First-principles data

[MS2] VCo3Zn2 (P4/mmm): electronic density of states near the Fermi level (within about 0.2 eV) = 0.559 states/eV per atom
[DFT (r2SCAN)] In2AgAsS2 (I-4m2), under 1 GPa pressure (remark: without LO-TO splitting): highest phonon wavenumber at q = 0 (without LO–TO splitting) = 301 cm-1
[r²SCAN+rVV10] Bi4SnS7 (P-3m1), [11-20] axis strained uniaxially by +2.4%: lowest ω_opt(Γ) (< 0 if imaginary) = 15.10 cm-1
[DFT-PBEsol] SnGa2MgN4 (Pmm2): Debye temperature (elastic) = 524.5 K
[DFT (r2SCAN)] KRb2TeH (P4/mmm), +3% [100] uniaxial strain, lateral dimensions fixed: calculated minimum vertical band gap = 3.038 eV
[PET-OMat-S (machine-learned potential)] CoMo (P4/mmm), biaxially strained by +2% in the (001) plane: energy difference ΔE with respect to the unstrained lattice = 12.81 meV atom⁻¹, average of the two in-plane principal stresses (tension taken as positive) = 7.655 GPa
[DFT-PBEsol] SrAg4P2 (R-3m): C33 = 104.1 GPa, C44 = 26.08 GPa, Poisson's ratio (Voigt–Reuss–Hill average) = 0.353, polycrystalline P-wave velocity = 3.939 km s⁻¹, transverse elastic wave velocity in the polycrystal = 1.877 km s⁻¹, Debye temperature (elastic) = 235.5 K
[MACE-MPA-0 (machine-learned potential)] Al4Pt2Co (R-3m) (remark: without LO-TO splitting): highest phonon wavenumber at q = 0 (without LO–TO splitting) = 325 cm-1
[r²SCAN-L] NbTa3N4 (P-6m2): average volume per atom = 10.9 Å^3/atom
[hybrid DFT (HSE06)] W2VTa3C3 (P3m1): calculated band gap E_g = 0.00 eV
[HSEsol] zinc blende aluminum nitride, [110] axis strained uniaxially by -1%: calculated band gap E_g = 4.42 eV; vs observed: unstrained AlN (zincblende, F-43m): band gap = 5.4 eV (indirect)
[HSE06+BSE] BaSiP2O8 (C2/m), [010] axis strained uniaxially by -2%: BSE refractive index at 589 nm = 1.727
[DFT-PBEsol] IrAsTe (P213): shear modulus (VRH average) = 96.86 GPa, VRH Young's modulus = 241.4 GPa, C11 = 325.1 GPa, C12 = 74.96 GPa, C44 = 81.56 GPa
[rigid-ion Morse (force field)] ilmenite-type zinc metastannate, [0001] axis strained uniaxially by +1.2%: energy difference ΔE with respect to the unstrained lattice = 1.003 meV atom⁻¹, stress along the uniaxial loading direction (positive for tension) = 2.357 GPa
[hybrid DFT (HSE06)] AuAgCl6 (P312): calculated band gap E_g = 0.78 eV
[PBEsol+DMFT] Co2Sc3Hf (Fmm2): largest persistent d-electron local moment in the paramagnet = 0.049 Bohr magnetons, max. d-shell μ_inst = 1.413 Bohr magnetons, mass enhancement factor = 1.053
[DFT (r2SCAN)] Ni2Sn (Fd-3m) (remark: without LO-TO splitting): highest phonon wavenumber at q = 0 (without LO–TO splitting) = 337 cm-1
[hybrid DFT (HSE06)] Cd2HgBe2Se5 (R3m): average volume per atom = 24.0 Å^3/atom
[DFT-PBEsol] ZnBa2SeO6 (Fm-3m): E_f = -1.85 eV/atom
[hybrid DFT (HSE06)] Zn2SrGeSi (Fmm2): electronic density of states near the Fermi level (within about 0.4 eV) = 0.156 states/eV per atom
[DD-RSH-CAM] H4PbNCl3 (R3): calculated minimum vertical band gap = 4.782 eV
[OFR2] LaPdGe2Si (I4mm), +2% biaxial strain in the (100) plane: electronic density of states near the Fermi level (within about 0.2 eV) = 0.256 states/eV per atom, average of the two in-plane principal stresses (tension taken as positive) = 2.517 GPa
[r²SCAN+SOC] triiron aluminide (Fm-3m), biaxially strained by +1.2% in the (111) plane: net magnetic moment μ = 1.88 μB/atom; vs observed: unstrained Fe3Al (Fm-3m): saturation moment per atom = 1.3 μB
[SevenNet-0 (machine-learned potential)] BaKAuF6 (C2): E_f = -2.34 eV/atom
[Tersoff (force field)] wurtzite beryllia (P6_3mc), under 6 GPa pressure: average volume per atom = 7.2 Å^3/atom; vs observed: BeO (P63mc) at ambient pressure: volume = 6.90 Å³/atom (diffraction)
[MACE-MPA-0 (machine-learned potential)] CuScMg (Cmcm): lowest ω_opt(Γ) (< 0 if imaginary) = 46.23 cm-1
[DFT (LDA)] CaK2Cl4 (C2/m), +2% biaxial (010) strain at constant perpendicular cell length: calculated band gap E_g = 4.83 eV
[AM05] IrFe3Sc2 (R-3m) (remark: doubtful: it includes the strain energy of another functional's geometry): E_f = -0.45 eV/atom
[hybrid DFT (HSE06)] Cs2PoI6 (I4/m), +1.5% biaxial strain in the (001) plane: calculated band gap E_g = 2.02 eV
[DFT (r2SCAN)] Nb4CSb2P (P-3m1): E_f = -0.51 eV/atom
[DFT (LDA)] PbAg2SiS2Se2 (Fmm2): electron band mass = 0.34 m0
[DFT (LDA)] PdNiMnO6 (P312): calculated band gap E_g = 0.40 eV